According to BEEF-vdW, LaNi (space group Cmcm) has a formation energy of -0.36 eV per atom. As measured, it has a formation enthalpy of -49.6 kJ/mol (CrB type).
At the HSEsol level, SrSn2Se4 (space group Fdd2) (remark: it relaxed far from the starting structure) shows an atomic volume of 29.5 Å^3/atom. Experiment gives it a volume of 28.99 Å³/atom (293 K, diffraction).
According to B3LYP, rocksalt RbCl has a static dielectric constant κ of 5.5. As measured, it has a static permittivity of 4.9 (single crystal, 293 K, at 1 kHz).
At the r2SCANh level, M'-type YTaO4 shows a theoretical minimum direct energy gap of 5.90 eV. In experiments on YTaO4 (C2/c), the band gap is 5.0 eV (transmittance).
According to r2SCAN with independent particles and HSE06's gap, where absorption reaches 1 per μm, perovskite KZnF3 (geometry: r2SCAN) (remark: by direct transitions alone, 1.71 eV above the indirect gap) has a theoretical optical (excitonic) gap of 8.07 eV.
At the r2SCAN meta-GGA level, CeCu2Si2 (space group I4/mmm) shows a spin magnetic moment of Ce of 0.80 μB. In the lab, it shows an ordered moment of 0.1 μB (for Ce, spin-density wave, stoichiometric, approximate, neutron scattering).
According to PBE0, NbS2Cl2 (space group C2/m) (remark: it relaxed far from the starting structure) has a formation energy of -1.19 eV per atom.
At the PBE+D3 level, Hg2SO4 (space group P2/c) shows an atomic volume of 17.4 Å^3/atom. As measured, it has a volume of 16.61 Å³/atom (diffraction).
According to r2SCAN meta-GGA, 1T-TiS2 (space group P-3m1) has a lattice parameter a of 3.426 angstrom and a c lattice constant of 5.964 angstrom. As measured, it has a = 3.408, c = 5.699 Å (hexagonal layered, powder).
According to revTPSS, 1T-CrTe2 (space group P-3m1) has a lattice parameter a of 3.766 angstrom and a c lattice constant of 6.145 angstrom. As measured, CrTe2 (P-3m1) has a = 3.79, c = 6.1 Å (1T, quoted from earlier experiment).
At the PBE+D3 level, NaVSi2O6 pyroxene shows a second-order elastic constant C33 of 258 GPa, a second-order elastic constant C44 of 58.6 GPa and a second-order elastic constant C66 of 92.8 GPa.
At the PET-OMat (a learned potential that was trained on PBE), at its own relaxed structure and not DFT's level, B20 OsSi shows a formation energy of -0.36 eV per atom. In experiments on it, the formation enthalpy is -65.2 kJ/mol (298 K).
According to MS2, TlPbI3 (space group Cmcm) has a lattice parameter a of 4.616 angstrom, a b of 15.099 angstrom and a c lattice constant of 11.809 angstrom. In the lab, TlPbI3 (Cmcm) shows a = 4.625, b = 14.885, c = 11.857 Å (diffraction, on the paper's own axes).
According to DFT (PBE), orthorhombic ZnGeN2 (space group Pna21) has a lattice parameter a of 5.510 angstrom, a b of 6.494 angstrom and a c lattice constant of 5.249 angstrom. Measurements on ZnGeN2 (Pna21) find a = 5.45 Å (powder, neutron diffraction, on the paper's own axes).
According to vdW-DF3-opt2, KB6 (space group Pm-3m) has an atomic volume of 10.6 Å^3/atom.
At the r2SCAN0 level, CsAg5Te3 (space group P4_2/mnm) (geometry optimized at the r²SCAN+rVV10 level) shows a theoretical electronic band gap of 1.33 eV.
According to SCAN, B2 HfRh has a magnetic moment of 0.00 μB per atom.
According to r2SCAN0, braunite (Mn7SiO12) has a theoretical minimum direct energy gap of 2.93 eV.
According to MS2, rubidium-intercalated graphite (RbC8) has a formation energy of -0.03 eV per atom. In the lab, RbC8 (Fddd) shows a formation enthalpy of -48.5 kJ/mol, or -0.0559 eV/atom (from graphite and excess metal).
At the vdW-DF-cx level, NdB6 (space group Pm-3m) shows an atomic volume of 10.0 Å^3/atom. Experimentally, it has a volume of 10.05 Å³/atom (diffraction).
At the HSEsol level, SrZrO3 (space group Pnma) shows a formation energy of -3.51 eV per atom. Measurements on SrZrO3 (Pnma) find a formation enthalpy of -1768 kJ/mol (orthorhombic perovskite, powder, 298.15 K, emf third-law analysis combined with binary oxide data).
At the optB86b-vdW level, Na2In2GeS6 (space group Cc) shows a theoretical electronic band gap of 2.18 eV. Measurements on it find a band gap of 3.17 eV (powder, 298 K, UV-vis diffuse reflectance).
According to HSE06 hybrid DFT, K2Sn2S5 (space group C2/c) has a theoretical minimum direct energy gap of 2.65 eV.
At the r2SCAN meta-GGA level, ZnAs2 (space group P2_1/c) shows a formation energy of -0.22 eV per atom. In the lab, it shows a formation enthalpy of -73.61 kJ/mol, or -0.2543 eV/atom (emf of a molten-salt cell).
According to r2SCAN+rVV10, Cs2SO4 (space group Pnma) has a highest zone-centre mode frequency (LO/TO splitting included) of 1153 cm^-1.
According to r2SCAN meta-GGA, ScAlO3 perovskite has a B0 of 229 GPa. Experiment gives it a bulk modulus of 232 GPa (orthorhombic perovskite, 298 K).
According to vdW-DF-cx, wurtzite MgTe has a formation energy of -0.84 eV per atom. In experiments on it, the formation enthalpy is -208 kJ/mol, or -1.08 eV/atom (powder, tabulated experimental enthalpy).
At the optB86b-vdW level, 211 MAX phase Ta2AlC (remark: the same as without the splitting, since it is a metal in optB86b-vdW) shows a highest zone-centre mode frequency (LO/TO splitting included) of 668 cm^-1.
According to r2SCAN meta-GGA, TlTaS3 (space group Pnma) has an atomic volume of 23.8 Å^3/atom. Experiment gives it a volume of 22.97 Å³/atom (diffraction).
At the vdW-DF2 level, Lu5Ge3 (space group P6_3/mcm) shows a lattice parameter a of 8.440 angstrom and a c lattice constant of 6.373 angstrom. In experiments on Lu5Ge3 (P63/mcm), a = 8.24, c = 6.17 Å (hexagonal).
At the B3LYP level, Th3N4 (space group R-3m) shows a theoretical electronic band gap of 2.99 eV. Experiment gives Th3N4 (R-3m) a band gap of 1.7 eV.
At the r2SCAN meta-GGA level, BaSn5 (space group P6/mmm) shows a binding energy per atom relative to free atoms of 3.34 eV per atom.